Sc5Co4Ni (space group P4/mmm) by PET-OMat-S (machine-learned potential) -> volume 15 Å³ per atom
monoclinic TaTi3C2 (space group No. 6) by r2SCAN+SOC -> volume 13 Å³ per atom
BAl3N3P (space group Amm2) by r2SCAN -> volume 11 Å³ per atom
tetragonal RuPtAl2 (space group No. 123) by N12 -> volume 13 Å³ per atom
CaLu2S3 (space group P-3m1) by PBEsol -> volume 20 Å³ per atom
Pt2Mo-type VNi2 (space group No. 71), +1.6% biaxial strain in the (010) plane by MACE-MPA-0 (machine-learned potential) -> volume 12 Å³ per atom [observed: unstrained VNi2 (Immm): volume 11.57 Å³/atom (diffraction)]
tetragonal K4GaI5 (space group No. 79) by r2SCAN -> volume 43 Å³ per atom
magnesite (MgCO3), at 10 GPa by r2SCAN -> volume 9 Å³ per atom [observed: MgCO3 (R-3c) at ambient pressure: volume 9.31 Å³/atom (297 K, diffraction)]
monoclinic Cd3SSe2 (space group No. 9) by PBEsol -> volume 27 Å³ per atom
Ge2S3Se (space group Cm) by vdW-DF3-opt1 -> volume 26 Å³ per atom
monoclinic Hf2ZrTe5Se (space group No. 8) by r2SCAN+D3(BJ) -> volume 30 Å³ per atom
WC-type NbN, -1% uniaxial strain along [11-20] by r2SCAN -> volume 11 Å³ per atom [observed: unstrained NbN (P-6m2): volume 10.44 Å³/atom (diffraction)]
trigonal InGa2P3 (space group No. 156), -0.8% biaxial strain in the (0001) plane by PBEsol -> volume 22 Å³ per atom
rhombohedral ordered InSe0.75S0.25 (space group No. 160), +0.5% uniaxial strain along [11-20] by r2SCAN+D3(BJ)-ATM -> volume 29 Å³ per atom
Cu2CaSnSe3S (space group Cm) by LDA -> volume 24 Å³ per atom
tetragonal Ag2InGaSe4 (space group No. 82) by PET-OMat-S (machine-learned potential) -> volume 27 Å³ per atom
trigonal Mg2Zn4Se5Te (space group No. 156) by HSE06 -> volume 25 Å³ per atom
kesterite-type Cu2ZnGeS4, +1% biaxial strain in the (100) plane by r2SCAN -> volume 19 Å³ per atom
rhombohedral LaFeO3, +1.2% biaxial strain in the (0001) plane by MACE-MPA-0 (machine-learned potential) -> volume 13 Å³ per atom [observed: unstrained LaFeO3 (Pnma): volume 12.11 Å³/atom (diffraction)]
trigonal LiSrCuF6 (space group No. 149), +1.5% uniaxial strain along [1-100] by r2SCAN+D4 -> volume 13 Å³ per atom
monoclinic IrSiTe (space group No. 14) by AM05 -> volume 19 Å³ per atom
orthorhombic InAl6P7 (space group No. 44) by HSE06 -> volume 21 Å³ per atom
cubic Zr4Rh4AsP3 (space group No. 215) by LDA -> volume 17 Å³ per atom
rhombohedral In2Al2As3Sb (space group No. 160) by SG4 -> volume 27 Å³ per atom
SrPdGe3 (space group I4mm) by N12 -> volume 20 Å³ per atom
In2Ga2As3Sb (space group P3m1) by LDA -> volume 26 Å³ per atom
RuPdAs (space group F-43m) by optB86b-vdW -> volume 16 Å³ per atom
rhombohedral In4Al3PAs6 (space group No. 160) by TM -> volume 25 Å³ per atom
monoclinic PtAu3 (space group No. 12), +2.4% biaxial strain in the (001) plane by HSE06 -> volume 17 Å³ per atom
half-Heusler NaZnSb by TPSSh -> volume 23 Å³ per atom [observed: NaZnSb (P4/nmm): volume 24.61 Å³/atom (diffraction)]
trigonal MgZn5S4Se2 (space group No. 156), -2% biaxial strain in the (0001) plane by r2SCAN -> volume 21 Å³ per atom
triclinic Tl2SiSe3 (space group No. 2), -2.4% biaxial strain in the (001) plane by HSE06 -> volume 30 Å³ per atom